Cu3Sn in Pm-3m
functional: r2SCAN
E_form: 0.1 eV atom⁻¹
experimental value: Cu3Sn (ε): formation enthalpy -31 kJ/mol (298 K)

Mn₃Cl₅ in #164
functional: r²SCAN+U+rVV10
E_form: -1.5 eV atom⁻¹

YTa2Os3 in P4/mmm
functional: r2SCAN
E_form: -0.3 eV atom⁻¹

Eu(OH)Cl in P63mc
functional: PBE
E_form: -2.1 eV atom⁻¹

Ca₄In₂Te₅ in #166
functional: r2SCAN
E_form: -1.5 eV atom⁻¹

Ca₂Pt₉Be₄B₂ in #191
functional: PBE
E_form: -0.7 eV atom⁻¹

Tl₆Cr₂O₇ in #174
functional: r2SCAN
E_form: -1.2 eV atom⁻¹

PbS2O7 in C2
functional: r²SCANh
E_form: -1.4 eV atom⁻¹

La₂TiVO₆ in #148
functional: HSE06
E_form: -3.3 eV atom⁻¹

BaAu2SnSe4 in I222
functional: r2SCAN
E_form: -0.8 eV atom⁻¹

Mg₂Cu₂SbP in #26
functional: r2SCAN
E_form: -0.3 eV atom⁻¹

cubic perovskite CsCdF₃
functional: PBE
E_form: -2.4 eV atom⁻¹

Li₅MnO₄ in #41
functional: r2SCAN
E_form: -2.0 eV atom⁻¹

Li₅TlS₄ in #164
functional: PBEsol
E_form: -1.0 eV atom⁻¹

La8Sb3I8 in P-3m1
functional: r2SCAN
E_form: -1.6 eV atom⁻¹

BaCaRhH₅ in #129
functional: r2SCAN
E_form: -0.6 eV atom⁻¹

Ga(OH)₃ in #9
functional: r²SCAN+U+rVV10
E_form: -1.5 eV atom⁻¹
experimental value: Ga(OH)3 (phase not stated): formation enthalpy -964.4 kJ/mol (298 K)

ScZrSi₂ in #38
functional: r2SCAN
E_form: -0.9 eV atom⁻¹

K₄NiP₂ in #166
functional: r²SCAN+rVV10
E_form: -0.4 eV atom⁻¹

ScCoH₆ in #15
functional: r2SCAN
E_form: -0.3 eV atom⁻¹

CsK₂BeCl₅ in #140
functional: r²SCAN+rVV10
E_form: -2.2 eV atom⁻¹

W₄CrGaB₂ in #140, NM calculation
functional: r2SCAN
E_form: -0.2 eV atom⁻¹

MgB₄ in #62
functional: r2SCAN
E_form: -0.2 eV atom⁻¹
experimental value: formation enthalpy -71.93 kJ/mol (calorimetry)

CoF4 in Cmce
functional: r2SCAN
E_form: -1.7 eV atom⁻¹